{"formula": "α-GaPO4", "xc": "DFT-r2SCAN", "remark": "without LO-TO splitting", "highest Γ-point phonon frequency [cm-1]": 1188}
{"formula": "Li3NbO4", "sg": "Pmn21", "xc": "DFT-r2SCAN", "remark": "without LO-TO splitting", "highest Γ-point phonon frequency [cm-1]": 826}
{"formula": "PbSeO3", "sg": "P21/m", "xc": "DFT-HSE06", "remark": "without LO-TO splitting", "highest Γ-point phonon frequency [cm-1]": 825}
{"formula": "ZrGeO4", "sg": "P-421m", "xc": "DFT-PBE", "remark": "without LO-TO splitting", "highest Γ-point phonon frequency [cm-1]": 765, "measured": "ZrGeO4 (I41/a): highest zone-centre phonon 802 cm⁻¹ (powder, Raman spectroscopy)"}
{"formula": "Ta3O7F", "sg": "Cmm2", "xc": "r²SCAN+rVV10", "remark": "without LO-TO splitting", "highest Γ-point phonon frequency [cm-1]": 904}
{"formula": "Ac2Ge3O9", "sg": "I23", "xc": "DFT-r2SCAN", "remark": "without LO-TO splitting", "highest Γ-point phonon frequency [cm-1]": 706}
{"formula": "AlAsO3", "sg": "Pnma", "xc": "DFT-r2SCAN", "remark": "without LO-TO splitting", "highest Γ-point phonon frequency [cm-1]": 701}
{"formula": "α-NaAlO2", "xc": "DFT-r2SCAN", "remark": "without LO-TO splitting", "highest Γ-point phonon frequency [cm-1]": 682}